MACE-MPA-0 (machine-learned potential) predicts that hexagonal diamond Si (P63/mmc) has an average volume per atom of 21 Å³/atom. Experimentally, Si (Fd-3m) has a volume of 20.02 Å³/atom (298 K, diffraction).
DFT-PBEsol gives PtS (P42/mmc) (-3% biaxial strain in the (001) plane, other dimensions held) a ⟨d_NN⟩ of 2.265 angstrom, a shortest Pt–neighbor distance in the first coordination shell of 2.265 angstrom and a distance from platinum to the furthest atom in its first coordination sphere of 2.265 angstrom.
DFT-PBEsol predicts that zinc telluride (ZnTe) (+0.5% biaxial strain parallel to (001)) has a bulk modulus K of 51 GPa. As measured, unstrained ZnTe (F-43m) has a bulk modulus of 51 GPa.
MACE-MPA-0+D3(BJ) (machine-learned potential) predicts that KCaF3 (Pm-3m) has an average volume per atom of 18 Å³/atom.
DFT-PBEsol gives ordered Na₀.₂₅Li₁.₇₅Se (#215) a mass density of 2.839 g cm⁻³, a ⟨d_NN⟩ of 2.609 angstrom, an a-axis length of 6.097 angstrom, an average distance between Li and its 4 nearest neighbours of 2.628 angstrom and an average distance between Na and its 4 nearest neighbours of 2.734 angstrom.
DFT-r2SCAN gives δ′-niobium nitride (pressurized to 4 GPa) a basal-plane ρλ of 28.33 10⁻¹⁶ Ω m² and a c-axis resistivity–mean free path product of 19.82 10⁻¹⁶ Ω m².
DFT-PBEsol gives Rh₂CuAl (#123) an average volume per atom of 13 Å³/atom.
rev-vdW-DF2 predicts that TiGe₃ (#139) has an average volume per atom of 17 Å³/atom.